1. BaIrCuZn intermetallic (R3m): DFT (LDA) density of states within about 0.2 eV of the Fermi energy 0.490 states/eV per atom, average electron speed at the Fermi level 4.518 10⁵ m/s
2. BeAg2PbS4 (#82): DFT-PBEsol Hill shear modulus 19.09 GPa, Hill Young's modulus E$_{H}$ 52.25 GPa, elastic stiffness c11 84.71 GPa, elastic stiffness c12 61.36 GPa, elastic stiffness c13 57.20 GPa, elastic stiffness c33 77.75 GPa
3. CdZn7Se2Te6 (Pmm2), -0.8% biaxial strain in the (010) plane: DFT-HSE06 theoretical minimum direct energy gap 1.910 eV
4. HfZr3Pd2 (P4mm), at 2 GPa: DFT-r2SCAN mean atomic volume 20 Å³ per atom
5. scandium ruthenium phosphide (Sc$_{6}$RuP$_{2}$) (P$\bar{6}$2m): PET-OMat-S (machine-learned potential) mean atomic volume 19 Å³ per atom
6. gold nickel silicide (AuNi$_{2}$Si) (I4/mcm): r2SCAN-L (remark: doubtful: it includes the strain energy of another functional's geometry) enthalpy of formation -0.1 eV atom⁻¹
7. NbRh$_{2}$Cu intermetallic (P4/mmm): DFT-PBEsol electron-phonon resistivity at 300 K 11 μΩ cm
8. alpha-calcium, under uniaxial strain of +3% in the [111] direction, other dimensions fixed: WC density of states within about 0.2 eV of the Fermi energy 1.282 states/eV per atom, average electron speed at the Fermi level 3.927 10⁵ m/s, isotropically averaged Drude plasma energy 4.367 eV, free-carrier plasma energy in the ab plane 4.380 eV, Drude plasma energy ħω_p along the c axis 4.341 eV, ⟨ρλ⟩ (orientational average) 12.12 10⁻¹⁶ Ω m²
9. CO2 (Pnma), at 1 GPa: HSE06+D3 theoretical E$_{g}$ 8.5 eV
10. AlBNP (P3m1), -2% axial strain in the [1$\bar{1}$00] direction: DFT-PBEsol energy relative to the unstrained structure 5.047 meV atom⁻¹, uniaxial stress σ (positive in tension) -6.969 GPa
11. Ti$_{4}$Bi$_{2}$Sb$_{5}$As (Amm2), +2.4% biaxial strain parallel to (010), zero out-of-plane strain: r2SCAN+D3(BJ)-ATM theoretical E$_{g}$ 0.0 eV
12. D022-Mn$_{3}$Ga: optB88-vdW magnetization M 0.4 Bohr magnetons per atom; vs lab value: saturation moment per atom = 0.26 μB (D022)
13. CF5NS2 (P-1), at 1 GPa: rVV10 (remark: without LO-TO splitting) highest optical phonon frequency at Γ 1877 cm⁻¹
14. W$_{2}$V$_{2}$CN$_{3}$ (Cmmm): DFT-HSE06 theoretical E$_{g}$ 0.0 eV
15. indium gallium aluminum phosphide (InGa$_{2}$AlP$_{4}$) (Amm2): PBEsol on HSE06 bands + SOC μ$_{n}$ (directional avg., T = 300 K) 624.1 cm2/V·s, μ$_{p}$ at 300 K (isotropic average) 250.6 cm2/V·s
16. Ta2C (Fd-3m): PET-MAD-S 1.6 (machine-learned potential) enthalpy of formation -0.6 eV atom⁻¹; vs lab value: Ta2C (P-3m1): formation enthalpy = -0.71985 eV/atom (298.15 K)
17. GeF4 (I-43m): PBEsol+D3 mean atomic volume 16 Å³ per atom; vs lab value: volume = 16.50 Å³/atom (diffraction)
18. indium gallium selenide (In$_{3}$GaSe$_{4}$) (R3m): DFT (LDA) (remark: doubtful: the gap is so narrow that the bands may be inverted) harmonic mean of the directional hole effective masses 0.085 m_e
19. Hg$_{4}$Se$_{3}$Te (R3m): PET-OMat-S (machine-learned potential) enthalpy of formation -0.2 eV atom⁻¹
20. Sn$_{3}$GeO$_{8}$ (P$\bar{4}$m2), +1% biaxial strain parallel to (110): DFT-PBEsol (remark: without LO-TO splitting) highest optical phonon frequency at Γ 758 cm⁻¹
21. BaMg intermetallic (P4/mmm): DFT-r2SCAN 300 K lattice-scattering resistivity in the basal plane 29.04 μΩ cm, e-ph resistivity at 300 K (I ∥ c) 29.51 μΩ cm, EPC constant λ 0.371, electronic mean free path ℓ at 300 K 6.520 nm
22. Na$_{2}$SiSeO$_{6}$ (R3), +0.75% biaxial strain parallel to (11$\bar{2}$0): DFT-r2SCAN energy relative to the unstrained structure 0.813 meV atom⁻¹, avg. in-plane stress (+ = tension) 1.626 GPa
23. sodium aluminum lead oxide (NaAlPb$_{2}$O$_{6}$) (R3): DFT-HSE06 m$_{e}$* 0.27 m_e
24. LaPd$_{2}$Au intermetallic (P4/mmm): PET-OMAD-S (machine-learned potential) mean atomic volume 19 Å³ per atom
25. wurtz-stannite Ag$_{2}$CdSiS$_{4}$, -1.2% biaxial strain parallel to (010): DFT-PBEsol (remark: without LO-TO splitting) highest optical phonon frequency at Γ 517 cm⁻¹
26. Ti$_{3}$FeIrGa$_{3}$ intermetallic (P$\bar{6}$): SevenNet-l3i5 (machine-learned potential) enthalpy of formation -0.6 eV atom⁻¹
27. barium strontium oxide (Ba$_{3}$Sr$_{4}$O$_{7}$) (Immm): DFT-PBEsol enthalpy of formation -2.7 eV atom⁻¹
28. argutite (germanium dioxide), -2.25% biaxial strain parallel to (110): PET-OMAD-S (machine-learned potential) energy relative to the unstrained structure 20.20 meV atom⁻¹, avg. in-plane stress (+ = tension) -15.95 GPa
29. BaSr2Zn3O6 (C2): r2SCAN+SOC mean atomic volume 16 Å³ per atom
30. magnesium lead selenide (MgPb$_{4}$Se$_{5}$) (Immm): PET-MAD-S 1.6 (machine-learned potential) enthalpy of formation -0.8 eV atom⁻¹
31. Sc$_{2}$Ru$_{3}$Pt intermetallic (R$\bar{3}$m): SevenNet-l3i5 (machine-learned potential) (remark: without LO-TO splitting) highest optical phonon frequency at Γ 301 cm⁻¹
32. barium scandium zirconium oxide (Ba$_{2}$ScZrO$_{6}$) (Fm$\bar{3}$m): DFT-r2SCAN density 5.682 g/cm³, mean NN distance 2.270 angstrom, a-axis length 8.399 angstrom, mean bond length between the Zr site and its 6 nearest neighbours 2.093 angstrom